First-principles data

[GGA-PBE] Ga-I, biaxial ε_∥ = +1%, (100) plane (remark: doubtful): density of states N(E) averaged over approximately E_F ± 0.2 eV = 0.225 states/eV per atom
[PBEsol+D3(BJ)] tetragonal Cs₂PbSnCl₆ (No. 123): computed VBM–CBM gap = 1.4 eV
[SCAN] rhombohedral VAlO₃ (No. 155), biaxial ε_∥ = +1.5%, (0001) plane: spin polarisation near the Fermi level = 100 %, largest local spin magnetic moment μ_spin = 1.863 μ_B
[PET-OMAD-S+D3(BJ) (machine-learned potential)] monoclinic ordered CdS₀.₅Te₀.₅ (No. 8), biaxial ε_∥ = +1%, (010) plane: mean atomic volume = 28 Å^3/atom
[GGA-PBE] C15 TaV₂, uniaxial strain ∥ [001]: -0.75% (remark: doubtful: the average over energy may be far from the value at the Fermi level itself, and can even change the other way): density of states N(E) averaged over approximately E_F ± 0.2 eV = 1.357 states/eV per atom
[PBE+D3] trigonal ordered InSe₀.₇₅S₀.₂₅ (No. 156): lowest ω_opt(Γ) (< 0 if imaginary) = 20.84 cm-1
[PET-OMAD-S (machine-learned potential)] trigonal NbSiC₂ (No. 156), P3m1 chemical order, 38% hetero-pairs: C44 = 36.65 GPa, frequency of the highest optical mode at Γ in the computed cell = 777.0 cm-1, E_rel (reference: P3m1 ordering, 25% unlike pairs) = 46.84 meV per atom
[GGA-PBEsol] rhombohedral BaHfN₂ (No. 160): computed lowest direct band-gap energy E_dir = 2.224 eV; vs measured: BaHfN2 (P4/nmm): smallest direct gap 2.18 eV (298 K, diffuse reflectance)